According to PBEsol, LiNaAg2Se2 (space group P-3m1) (remark: without LO-TO splitting) has a maximum zone-center phonon frequency (no LO-TO splitting) of 276 cm^-1.
According to PBEsol, Ti2RuZn (space group P4/mmm) (+1% uniaxial strain along [001]) has a theoretical bandgap of 0.00 eV.
According to HSE06, NaAuBaTeSe (space group P2) has a theoretical direct gap Eg,dir of 3.076 eV.
At the PBEsol level, RbIrS2 (rubidium iridium sulfide) (space group R3m) shows a K0 of 77 GPa.
According to r2SCAN, In2Ga2P3As (space group P-4m2) has a lowest ω_opt(Γ) (< 0 if imaginary) of 52.08 cm^-1.
At the PBEsol level, MgTi5 (space group P-6m2) (at 15 GPa) shows a mean atomic volume of 15.4 Å³/atom.
At the PBEsol+SOC level, NaLaVO4 (sodium lanthanum vanadium oxide) (space group P4/nmm) (remark: not the ground state) shows a total magnetic moment per atom of 0.12 μ_B/atom.
Measurements on BaS3 (P-421m) find an optical gap of 2.6 eV (give or take 0.1, at room temperature, from a Tauc plot of transmittance, on a polycrystalline film). According to HISS, BaS3 (barium trisulfide) (space group P-421m) has a theoretical direct gap Eg,dir of 2.949 eV.
According to PBEsol, ScRh2NiB (scandium rhodium nickel boride) (space group P4/mmm) (biaxial ε∥ = -1.5%, (110) plane) (remark: without LO-TO splitting) has a maximum zone-center phonon frequency (no LO-TO splitting) of 686 cm^-1.
According to LDA, MgAl2Se4 (magnesium aluminum selenide) (space group R-3m) (remark: doubtful: it includes the strain energy of another functional's geometry) has a heat of formation of -0.94 eV per atom.
According to r2SCAN, ordered Sn0.125Si0.875 (space group R3) has a cell parameter a of 9.697 Å, a length of lattice vector c of 5.810 Å, a theoretical density of 3.320 g/cm^3, a mean distance to the closest neighbouring atom of 2.371 Å, a minimum first-shell distance around Si of 2.322 Å and a largest Si–ligand distance in the first coordination shell of 2.615 Å.
At the r2SCAN+rVV10 level, Na2LaScSeS3 (space group Pm) (biaxial ε∥ = -1%, (010) plane) shows a mean atomic volume of 22.9 Å³/atom.